Simulation summary

Within revPBE, antifluorite sodium oxide is found to have an atomic volume of 15.2 A^3/atom. Experimentally, it has a volume of 14.25 Å³/atom (diffraction).
LiSAF in P-31c was studied in GGA-PBE, where its atomic volume equals 13.2 A^3/atom.
delta-tantalum nitride was studied in r²SCANh, where its atomic volume equals 10.6 A^3/atom. In the lab, TaN (P6/mmm) shows a volume of 11.31 Å³/atom (diffraction).
Within GGA-PBE, gallium fluoride in R-3c is found to have an atomic volume of 12.5 A^3/atom. In the lab, it shows a volume of 11.77 Å³/atom (293 K, diffraction).